Simulation summary

When cubic FeRbCl3 (space group Pm-3m) is calculated with MS1, the DOS within ~0.4 eV of E_F is 0.836 states/eV per atom and the maximum local spin moment is 3.558 Bohr magnetons. In experiments on FeRbCl3 (P63/mmc), the ordered moment is 2 μB (for Fe, 1.6 K, neutron powder diffraction).
When monoclinic Al3GaInSb5 (space group Cm) (+1.6% biaxial strain parallel to (001)) is calculated with r2SCAN, the mean atomic volume is 31.0 Å^3/atom.
We ran PET-MAD-S 1.6 (machine-learned potential) on zinc-blende InP (space group F-43m) (+4.5% shear, axes [001] and [110]) and found that its total energy per atom referenced to zero strain is 6.320 meV per atom and its τ_shear is 1.829 GPa.
We ran RS-DDH on ZrVSi2O7 (space group C2) (spins ferromagnetic) and found that its magnetic moment per atom is 0.27 Bohr magnetons per atom.
We ran r2SCAN on W2NiPt (space group Pmm2) (at 2 GPa) and found that its mean atomic volume is 14.2 Å^3/atom.
We ran r2SCAN on monoclinic V2Ni2Se3S3 (space group Pm) and found that its mean atomic volume is 16.7 Å^3/atom.
We ran PBEsol on orthorhombic Co5PtMo2 (space group Amm2) and found that its enthalpy of formation is -0.11 eV per atom.
When C10H8P3O6V (space group C2) is calculated with HSE06+D3(BJ) (remark: doubtful), the harmonic mean of the directional hole effective masses is 4.210 m0.
We ran r2SCAN on Pb7Se3Te4 (space group R-3m) (R-3m order with 14% unlike pairs) and found that its computed bandgap energy is 0.70 eV.
When cubic RuScK2O6 (space group Fm-3m) is calculated with PBEsol+DMFT, the largest local d moment surviving at long times in the paramagnet is 0.349 Bohr magnetons, the maximum equal-time d-shell moment is 1.732 Bohr magnetons and the quasiparticle mass enhancement is 1.185.
When Ti2FeCu (space group P4/mmm) is calculated with PBEsol, the bulk modulus B is 173 GPa.
When monoclinic MnSn2Te4 (space group C2/m) (↑↑↓ spin order) is calculated with optB86b-vdW, the DOS within ~0.4 eV of E_F is 0.456 states/eV per atom, the spin polarisation of the electronic states near the Fermi level is 4.99 %, the maximum local spin moment is 3.570 Bohr magnetons and the relative total energy (ferromagnetic start = 0) is -8.689 meV per Mn atom.
When rhombohedral RhAuO2 (space group R-3m) is calculated with LDA, the harmonic mean of the directional hole effective masses is 2.101 m0.
We ran rev-vdW-DF2 on BiInSe2Te (space group R-3m) and found that its enthalpy of formation is -0.34 eV per atom.
We ran PBEsol on MgSrO4 (space group C2/m) (at 12 GPa) (remark: doubtful) and found that its harmonic mean of the directional hole effective masses is 1.222 m0.
We ran PET-OMat-S (machine-learned potential) on Cu4SiGeS6 (space group P1) and found that its enthalpy of formation is -0.39 eV per atom.